Calculated properties

Compound & Space group & Method & Remark & Result & lab value \\
\hline
Nb4AlC3 MAX phase & - & revTPSS & - & formation energy -0.66 eV/atom & - \\
Ti5Si3 & P63/mcm & revTPSS & - & elastic constant C33 294 GPa; elastic constant C44 102 GPa; elastic constant C66 93.4 GPa & C33 = 268 GPa (hexagonal Ti5Si3, 298 K), C44 = 93 GPa (hexagonal Ti5Si3, 298 K), C66 = 89.3 GPa (single crystal, rectangular parallelepiped resonance) \\
Pb5S2I6 & C2/m & HSE06+D3 & - & lattice constant a 14.090 Å; lattice constant b 4.393 Å; lattice constant c 14.404 Å; cell angle β 97.79 degrees & a = 14.338, b = 4.437, c = 14.552 Å (single crystal, single-crystal X-ray diffraction, on the paper's own axes) \\
α′-Ga2S3 & Cc & hybrid DFT (HSE06) & without LO-TO splitting & highest zone-center phonon frequency 410 cm-1 & highest zone-centre phonon = 411 cm⁻¹ (powder, infrared spectroscopy) \\